Computed values

We ran PET-OMat-S (machine-learned potential) on the Ti-Cu compound TiCu (space group Cmmm) and found that its cell volume per atom is 14 Å³ per atom. When TiCu (P4/mmm) is measured, the volume is 14.08 Å³/atom (diffraction). We ran r2SCAN on the barium indium oxide BaIn2O4 (space group Fd-3m) (at 6 GPa) and found that its minimum optical phonon frequency ω_min at the Γ point (imaginary modes negative) is 93.95 cm^-1, its relative permittivity ε_r (electronic contribution, averaged over directions) is 3.981, its long-wavelength refractive index n_∞ averaged over polarisation directions is 1.995 and its birefringence (n_e − n_o) is 0.000. When the strontium calcium fluoride SrCaF2 (space group R-3m) is calculated with LDA, the minimum optical phonon frequency ω_min at the Γ point (imaginary modes negative) is 116.1 cm^-1. We ran PBEsol on InGa3PSb3 (space group Pmm2) and found that its ΔE_f is -0.1 eV atom⁻¹. When LuAg2In (space group I4/mmm) is calculated with PBEsol+SOC, the density of states N(E) averaged over approximately E_F ± 0.4 eV is 0.340 states/eV per atom. We ran PET-OMat-S (machine-learned potential) on PdTe2 (space group P-3m1) (-0.75% uniaxial strain along [0001]) (remark: without LO-TO splitting) and found that its highest-frequency Γ mode without LO–TO splitting is 184 cm^-1. When SrRh2B2N (space group I4/mmm) (at 2.5 GPa) is calculated with PBEsol, the minimum optical phonon frequency ω_min at the Γ point (imaginary modes negative) is 130.3 cm^-1. When Pb3SnSTe3 (space group R3m) (-2% uniaxial strain along [0001]) is calculated with AM05, the strain energy is 1.668 meV/atom and the uniaxial normal stress (compression negative) is -0.842 GPa.